Calculated properties

We ran DFT (LDA) on Sc4Ag2ZnGa (R-3m) (remark: doubtful: it includes the strain energy of another functional's geometry) and found that its heat of formation is -0.43 eV/atom.
We ran HISS on the (11-20) surface plane of trigonal C₄MoNb₂W (P3m1) (7.4 Å thick layer) and found that its WF is 4.06 eV.
When Mg_Be (site 2 of 2) in tetragonal As₄Be₂SiSn (I-4) (1/10 substitution) is calculated with r²SCAN+SOC (remark: doubtful: it includes the strain energy of another functional's geometry), the ΔE_sub is -0.37 eV.
We ran HISS on neutral V_Fe in monoclinic F₆FeNa₃ (40-atom supercell) and found that its calculated HOMO-LUMO energy gap ΔEHL is 1.912 eV, its net spin magnetic moment per cell is 12 μ_B and its largest atomic spin magnetic moment is 3.461 μ_B.
When neutral V_Y (next to 2 Pd and 2 Se) in orthorhombic Pd₂Se₂Y₇ (Imm2) (33 atoms per supercell, pure elements as reference) is calculated with r²SCAN+D3(BJ), the energy of formation is 2.69 eV.
When Pd_Bi (site 2 of 2) in monoclinic Bi₂O₄Sr (C2/m) (12.5% Pd doping) is calculated with vdW-DF-C09, the net spin magnetic moment per cell is 1 μ_B and the largest atomic spin magnetic moment is 0.395 μ_B.
We ran DFT (PBEsol) on orthorhombic CuMg₄Y (Cmmm) and found that its average DOS within approximately ±0.4 eV of the Fermi level is 0.536 states/eV per atom.
When the (1 0 0) surface plane of tetragonal InO₄P (I-4) (5.2 Å thick layer) is calculated with HSE12s, the calculated minimum direct band gap is 5.188 eV.
We ran hybrid DFT (HSE06) on the (1 0 0) surface plane of orthorhombic AgPt₅ (Cmmm) (7.9 Å thick layer) and found that its WF is 5.37 eV.
We ran vdW-DF2 on a neutral Hf interstitial in Hf3Ge (P1) (32-atom cell) and found that its average DOS within approximately ±0.4 eV of the Fermi level is 0.770 states/eV per atom.
When Cl_O in cubic perovskite BaFeO₃ (1/24 substitution) is calculated with DFT (LDA) (remark: doubtful: the result may owe much to the strain of another method's geometry), the net spin magnetic moment per cell is 30.33 μ_B and the largest atomic spin magnetic moment is 2.996 μ_B.
We ran hybrid DFT (HSE06) on monoclinic B₂Ba₂CdO₆ (C2/m) and found that its calculated minimum direct band gap is 4.991 eV.
When MgZr3 (Pmmn) is calculated with DFT (LDA), the Debye temperature derived from elastic moduli is 337.1 K.
When neutral C_Si (next to 1 C) in monoclinic C₂Ge₃Si₄Sn (Cm) (30-atom supercell) is calculated with optPBE-vdW, the average DOS within approximately ±0.4 eV of the Fermi level is 0.159 states/eV per atom.
When Pd5Sn (C2/m) is calculated with DFT (PBEsol), the average DOS within approximately ±0.4 eV of the Fermi level is 0.812 states/eV per atom.
We ran DFT (PBEsol) on rhombohedral Pt₂Sc₄Zn (R-3m) and found that its average DOS within approximately ±0.4 eV of the Fermi level is 0.743 states/eV per atom.
When the (10-10) surface plane of hexagonal Al₃Pd₂RhZr₃ (P-62m) (18.5 Å thick layer) is calculated with DFT (PBEsol), the average DOS within approximately ±0.2 eV of the Fermi level is 0.750 states/eV per atom.
When trigonal Al₂NbO₉Sr₃ (P-3m1) is calculated with BLYP, the average DOS within approximately ±0.4 eV of the Fermi level is 0.364 states/eV per atom.
We ran hybrid DFT (HSE06) on S substituting for As in InGa5P4As2 (C222) (1 in 4) and found that its calculated largest energy gap near the Fermi level is 1.544 eV and its calculated HOMO-LUMO energy gap ΔEHL is 0.000 eV.
In the lab, SbTm (Fm-3m) shows a volume of 29.65 Å³/atom (diffraction). When rock-salt SbTm is calculated with MACE-MPA-0 (machine-learned potential), the volume is 28.9 Å³/atom.
We ran hybrid DFT (HSE06) on the (101) surface of Li2O (P42/mnm) (10.0 Å film) and found that its calculated minimum direct band gap is 4.125 eV.
When Co_Ni in rhombohedral Al₁₀MoNi (R-3) (1/4 substitution) is calculated with HSEsol, the average DOS within approximately ±0.4 eV of the Fermi level is 0.377 states/eV per atom.
When Al_Zn (next to 2 Ni and 7 Zn) in orthorhombic NiZn₆ (Cmcm) (1/24 substitution) is calculated with r²SCAN+rVV10, the ΔE_sub is -0.36 eV.
When trigonal CoLa₆Te₂ (P31m) is calculated with r²SCAN+SOC, the average DOS within approximately ±0.4 eV of the Fermi level is 1.039 states/eV per atom.
We ran DFT (PBEsol) on the (0 1 0) surface plane of monoclinic O₂SnZn (Pm) (8.5 Å thick layer) and found that its calculated band gap Eg is 1.25 eV.
When neutral Seᵢ in trigonal MgSe₂Te₄Zn₅ (P3m1) (36 atoms per supercell, pure elements as reference) is calculated with PET-OMat-S (machine-learned potential), the energy of formation is 1.09 eV.
We ran r²SCAN+SOC on hexagonal CuHfZn (P-62m) and found that its average DOS within approximately ±0.2 eV of the Fermi level is 0.530 states/eV per atom.
When the (11-20) surface plane of hexagonal Ga₅Sr (P6/mmm) (11.4 Å thick layer) is calculated with HSEsol (remark: doubtful), the average DOS within approximately ±0.2 eV of the Fermi level is 0.386 states/eV per atom.
We ran DFT (r2SCAN) on Ba substituting for K in KBe2BO3F2 (R32) (1 in 4) and found that its ΔE_sub is 1.05 eV.
When the (1 0 0) surface plane of monoclinic Hg₃Te₅Zn₂ (C2) (5.0 Å thick layer) is calculated with SevenNet-l3i5 (machine-learned potential), the surface energy σ is 0.20 J/m2.
When W substituting for Nb in NbPd2 (Immm) (11.1% W) is calculated with DFT (r2SCAN), the average DOS within approximately ±0.4 eV of the Fermi level is 0.591 states/eV per atom.
We ran DFT (LDA) on a 2D sheet of monoclinic Se₄SnZr (P2₁/m) (thickness 1 layer) and found that its CBM effective mass is 0.54 m0.